Calculated properties

| formula | space group | system | theory | result | expt. |
|---|---|---|---|---|---|
| sodium barium nitride Na₄BaN₂ | I4₁/amd | under 2 GPa pressure | PBE | a-axis lattice constant 4.500 Å; c 29.27 Å; density ρ 2.884 g/cc; ⟨dNN⟩ 2.418 Å; minimum first-shell distance around Na 2.251 Å; maximum first-shell Na–neighbour separation r_max 2.600 Å | - |
| GaB₂N₂P | P3m1 | under 10 GPa pressure | LDA | a-axis lattice constant 2.935 Å; c 7.307 Å; density ρ 4.580 g/cc; ⟨dNN⟩ 1.624 Å; minimum first-shell distance around P 1.853 Å; maximum first-shell P–neighbour separation r_max 1.853 Å | - |
| Al3B5N8 | Pmm2 | - | rev-vdW-DF2 | a-axis lattice constant 5.453 Å; cell parameter along the b axis 6.232 Å; c 4.827 Å; density ρ 2.501 g/cc; ⟨dNN⟩ 1.519 Å; minimum first-shell distance around B 1.389 Å | - |
| corundum-type indium sulfide | - | +1.6% equibiaxial strain in (0001) | PBE | a-axis lattice constant 6.769 Å; c 17.64 Å; density ρ 4.638 g/cc; ⟨dNN⟩ 2.615 Å; minimum first-shell distance around S 2.615 Å; maximum first-shell S–neighbour separation r_max 2.749 Å | unstrained In2S3 (I41/amd): density = 4.63 g/cm³; unstrained In2S3 (R-3c): a = 6.561, c = 17.57 Å (diffraction) |
| YInN2 | C2/m | - | PBEsol | a-axis lattice constant 17.45 Å; cell parameter along the b axis 3.378 Å; c 5.800 Å; density ρ 7.127 g/cc; ⟨dNN⟩ 2.346 Å; ∠(a, c) of the conventional cell 108.6 deg | - |
| Ta₁₀Ge₃Si₃ | Fmm2 | - | PBE | a-axis lattice constant 5.174 Å; cell parameter along the b axis 14.23 Å; c 14.29 Å; density ρ 13.33 g/cc; ⟨dNN⟩ 2.640 Å; minimum first-shell distance around Ta 2.576 Å | - |
| silver chromite | C2/m | -1.5% equibiaxial strain in (010) | PBEsol | a-axis lattice constant 4.908 Å; cell parameter along the b axis 3.001 Å; c 6.335 Å; density ρ 7.041 g/cc; ⟨dNN⟩ 1.982 Å; minimum first-shell distance around Cr 1.956 Å | unstrained AgCrO2 (delafossite type, R-3m): density = 6.63 g/cm³ |
| gold tin antimonide AuSn₈Sb | C222 | under 4 GPa pressure | r²SCAN | a-axis lattice constant 6.368 Å; cell parameter along the b axis 12.17 Å; c 6.657 Å; density ρ 8.169 g/cc; ⟨dNN⟩ 2.889 Å; minimum first-shell distance around Sb 3.070 Å | - |
| copper nickel lead sulfide Cu₂NiPbS₄ | I4̄ | uniaxial strain ε = +1.6% along [001] | PBEsol | a-axis lattice constant 5.383 Å; density ρ 5.654 g/cc; ⟨dNN⟩ 2.252 Å; minimum first-shell distance around S 2.172 Å; maximum first-shell S–neighbour separation r_max 2.267 Å | - |
| sinoite (disilicon dinitride oxide) | - | +1.5% equibiaxial strain in (010) | PBE | a-axis lattice constant 9.100 Å; cell parameter along the b axis 5.508 Å; c 4.971 Å; density ρ 2.670 g/cc; ⟨dNN⟩ 1.687 Å; minimum first-shell distance around O 1.648 Å | Si2N2O (Cmc21): a = 8.891, b = 5.478, c = 4.83 Å (diffraction, on the paper's own axes); unstrained Si2N2O (orthorhombic, Cmc21): density = 2.81 g/cm³ (theoretical (full) density) |
| NiCu₅ intermetallic | C2/m | -1% equibiaxial strain in (001) | r²SCAN | a-axis lattice constant 4.311 Å; cell parameter along the b axis 7.479 Å; c 4.372 Å; density ρ 9.372 g/cc; ⟨dNN⟩ 2.484 Å; minimum first-shell distance around Ni 2.491 Å | - |
| hafnium cobalt nickel silicide HfCoNi₂Si₄ | Pm | uniaxial strain ε = -2% along [100] | PBEsol | a-axis lattice constant 5.146 Å; cell parameter along the b axis 3.672 Å; c 5.542 Å; density ρ 7.573 g/cc; ⟨dNN⟩ 2.318 Å; minimum first-shell distance around Co 2.197 Å | - |